Computed values

We ran r2SCAN meta-GGA on rhombohedral GaAlB$_2$N$_4$ (space group #160) ((0001) plane strained biaxially by +2%) and found that its a-axis lattice constant is 2.925 angstrom, its lattice constant c is 28.13 angstrom, its ρ$_{calc}$ is 4.168 g/cc, its ⟨d$_{NN}$⟩ is 1.671 angstrom, its shortest B–X distance (X in the first shell) is 1.511 angstrom and its longest center-to-vertex distance in the B coordination polyhedron is 1.518 angstrom.

We ran r2SCAN meta-GGA on L12 ZrRh3 (space group Pm-3m) and found that its a-axis lattice constant is 3.929 angstrom, its ρ$_{calc}$ is 10.95 g/cc, its ⟨d$_{NN}$⟩ is 2.778 angstrom, its shortest Zr–X distance (X in the first shell) is 2.778 angstrom and its longest center-to-vertex distance in the Zr coordination polyhedron is 2.778 angstrom. In the lab, it shows a = 3.921 Å (Cu3Au type).

We ran HSE06 hybrid DFT on cubic Cs$_2$LiAlCl$_6$ (space group #225) ((111) plane strained biaxially by +2.25%) and found that its a-axis lattice constant is 10.27 angstrom, its ρ$_{calc}$ is 3.140 g/cc, its ⟨d$_{NN}$⟩ is 2.647 angstrom, its shortest Al–X distance (X in the first shell) is 2.360 angstrom, its longest center-to-vertex distance in the Al coordination polyhedron is 2.360 angstrom and its perpendicular strain ε$_⊥$ along the (111) normal is -0.961 %.

We ran HSE06+D3 on hexagonal hydrogen (space group #194) (under 1 GPa pressure) (remark: doubtful: two programs disagree under rVV10) and found that its a-axis lattice constant is 2.910 angstrom, its lattice constant c is 4.645 angstrom and its volume change is -20.36 %.

When tetragonal CaIrAl$_4$Si$_2$ (space group #123) is calculated with r2SCAN meta-GGA, the a-axis lattice constant is 4.144 angstrom, the lattice constant c is 8.363 angstrom, the ρ$_{calc}$ is 4.583 g/cc and the ⟨d$_{NN}$⟩ is 2.548 angstrom.

We ran r2SCAN meta-GGA on SrSn4Se5 (space group Immm) and found that its a-axis lattice constant is 4.303 angstrom, its lattice parameter b is 6.077 angstrom, its lattice constant c is 21.55 angstrom, its ρ$_{calc}$ is 5.642 g/cc, its ⟨d$_{NN}$⟩ is 3.017 angstrom and its shortest Sr–X distance (X in the first shell) is 3.039 angstrom.

We ran r2SCAN meta-GGA on CuPN2 (space group I-42d) (+2.4% uniaxial strain along [001]) and found that its a-axis lattice constant is 4.420 angstrom, its lattice constant c is 7.855 angstrom, its ρ$_{calc}$ is 5.303 g/cc, its ⟨d$_{NN}$⟩ is 1.759 angstrom, its shortest N–X distance (X in the first shell) is 1.649 angstrom and its longest center-to-vertex distance in the N coordination polyhedron is 1.649 angstrom. When unstrained CuPN2 (I-42d) is measured, a = 4.503, c = 7.616 Å (powder X-ray diffraction).

We ran HSE06 hybrid DFT on monoclinic SrSnSe$_2$ (space group #8) and found that its a-axis lattice constant is 6.224 angstrom, its lattice parameter b is 6.165 angstrom, its lattice constant c is 6.253 angstrom, its ρ$_{calc}$ is 5.042 g/cc, its ⟨d$_{NN}$⟩ is 2.855 angstrom and its cell angle beta (conventional cell) is 90.12 degrees.

We ran r2SCAN meta-GGA on rhombohedral In$_2$Ga$_3$PAs$_4$ (space group #160) and found that its a-axis lattice constant is 4.103 angstrom, its lattice constant c is 50.38 angstrom, its ρ$_{calc}$ is 5.219 g/cc and its ⟨d$_{NN}$⟩ is 2.461 angstrom.

We ran r2SCAN meta-GGA on monoclinic CsHF (space group #12) (under 4.5 GPa pressure) and found that its a-axis lattice constant is 5.559 angstrom, its lattice parameter b is 5.559 angstrom, its lattice constant c is 7.612 angstrom, its ρ$_{calc}$ is 4.623 g/cc, its ⟨d$_{NN}$⟩ is 1.858 angstrom and its volume change is -22.27 %.

When triclinic Ca$_4$TiN$_4$ (space group #2) is calculated with r2SCAN meta-GGA, the a-axis lattice constant is 5.972 angstrom, the lattice parameter b is 6.008 angstrom, the lattice constant c is 8.957 angstrom, the ρ$_{calc}$ is 3.111 g/cc and the ⟨d$_{NN}$⟩ is 2.150 angstrom. In the lab, it shows a = 5.976, b = 6.013, c = 8.988 Å (crystal structure determination, on the paper's own axes).

When Y3Sc2InN6 (space group Cmmm) is calculated with HSE06 hybrid DFT, the a-axis lattice constant is 4.735 angstrom, the lattice parameter b is 14.23 angstrom, the lattice constant c is 4.709 angstrom, the ρ$_{calc}$ is 5.813 g/cc and the ⟨d$_{NN}$⟩ is 2.315 angstrom.

When rhombohedral BaPtZnIn (space group #160) ([0001] axis strained uniaxially by +0.75%) is calculated with r2SCAN meta-GGA, the a-axis lattice constant is 4.500 angstrom, the lattice constant c is 18.32 angstrom, the ρ$_{calc}$ is 7.946 g/cc, the ⟨d$_{NN}$⟩ is 2.885 angstrom, the shortest Pt–X distance (X in the first shell) is 2.598 angstrom and the longest center-to-vertex distance in the Pt coordination polyhedron is 2.824 angstrom.

When tetragonal WCo$_3$Al$_2$ (space group #123) is calculated with r2SCAN meta-GGA, the a-axis lattice constant is 2.740 angstrom, the lattice constant c is 9.369 angstrom, the ρ$_{calc}$ is 9.785 g/cc, the ⟨d$_{NN}$⟩ is 2.459 angstrom, the shortest Co–X distance (X in the first shell) is 2.423 angstrom and the longest center-to-vertex distance in the Co coordination polyhedron is 2.925 angstrom.

When orthorhombic antimony(III) fluoride (space group #40) (under 1 GPa pressure) is calculated with HSE06+D3, the a-axis lattice constant is 7.054 angstrom, the lattice parameter b is 7.295 angstrom, the lattice constant c is 4.890 angstrom, the ρ$_{calc}$ is 4.719 g/cc, the ⟨d$_{NN}$⟩ is 1.976 angstrom and the shortest F–X distance (X in the first shell) is 1.976 angstrom. Experiment gives SbF3 (Ama2) a = 7.26, b = 7.46, c = 4.95 Å (diffraction, on the paper's own axes). Experiment gives SbF3 (orthorhombic, Ama2) at ambient pressure a density of 4.379 g/cm³ (294 K).

We ran rVV10 on trigonal vanadium ditelluride (space group #164) and found that its a-axis lattice constant is 3.753 angstrom, its lattice constant c is 6.537 angstrom, its ρ$_{calc}$ is 6.377 g/cc and its ⟨d$_{NN}$⟩ is 2.742 angstrom. Measurements on it find a = 3.689, c = 6.405 Å (CdI2 type).

When tetragonal K$_3$InI$_4$ (space group #139) is calculated with r2SCAN meta-GGA, the a-axis lattice constant is 7.059 angstrom, the lattice constant c is 14.16 angstrom, the ρ$_{calc}$ is 3.482 g/cc, the ⟨d$_{NN}$⟩ is 3.528 angstrom, the shortest In–X distance (X in the first shell) is 3.525 angstrom and the longest center-to-vertex distance in the In coordination polyhedron is 3.530 angstrom.

We ran DFT (PBEsol) on orthorhombic GeSi$_2$ (space group #74) and found that its a-axis lattice constant is 3.896 angstrom, its lattice parameter b is 11.67 angstrom, its lattice constant c is 5.499 angstrom, its ρ$_{calc}$ is 3.420 g/cc, its ⟨d$_{NN}$⟩ is 2.367 angstrom and its shortest Si–X distance (X in the first shell) is 2.350 angstrom.

We ran r2SCAN meta-GGA on cubic InNiSb (space group #216) and found that its a-axis lattice constant is 6.218 angstrom, its ρ$_{calc}$ is 8.157 g/cc, its ⟨d$_{NN}$⟩ is 2.693 angstrom and its average bond length from Sb to its 4 closest atoms is 2.693 angstrom.

When pyrite-type GeN$_2$ is calculated with r2SCAN meta-GGA, the a-axis lattice constant is 4.678 angstrom, the ρ$_{calc}$ is 6.529 g/cc, the ⟨d$_{NN}$⟩ is 1.639 angstrom, the shortest Ge–X distance (X in the first shell) is 2.009 angstrom and the longest center-to-vertex distance in the Ge coordination polyhedron is 2.009 angstrom. Experiment gives it a = 4.67 Å.

When Sc2AlN3 (space group P-3m1) (+1.6% biaxial strain in the (0001) plane) is calculated with r2SCAN meta-GGA, the a-axis lattice constant is 3.141 angstrom, the lattice constant c is 7.488 angstrom, the ρ$_{calc}$ is 4.125 g/cc, the ⟨d$_{NN}$⟩ is 2.185 angstrom, the shortest Al–X distance (X in the first shell) is 2.132 angstrom and the longest center-to-vertex distance in the Al coordination polyhedron is 2.132 angstrom.

When monoclinic Ag$_2$Ga$_2$S$_3$Te (space group #5) is calculated with HSE06 hybrid DFT, the a-axis lattice constant is 12.18 angstrom, the lattice parameter b is 5.832 angstrom, the lattice constant c is 6.049 angstrom, the ρ$_{calc}$ is 5.046 g/cc, the ⟨d$_{NN}$⟩ is 2.404 angstrom and the cell angle beta (conventional cell) is 117.6 degrees.

We ran HSE06 hybrid DFT on Zn6S5Te (space group Cm) (-1% uniaxial strain along [010]) and found that its a-axis lattice constant is 20.45 angstrom, its lattice parameter b is 3.886 angstrom, its lattice constant c is 6.818 angstrom, its ρ$_{calc}$ is 4.428 g/cc, its ⟨d$_{NN}$⟩ is 2.366 angstrom and its shortest Zn–X distance (X in the first shell) is 2.316 angstrom.

We ran HSE06 hybrid DFT on LaNbO4 (space group I41/a) and found that its a-axis lattice constant is 5.394 angstrom, its lattice constant c is 11.63 angstrom, its ρ$_{calc}$ is 5.805 g/cc, its ⟨d$_{NN}$⟩ is 1.963 angstrom and its average bond length from La to its 8 closest atoms is 2.510 angstrom. In the lab, LaNbO4 (monoclinic, C2/c) shows a density of 5.906 g/cm³ (powder, X-ray density, XRD unit cell).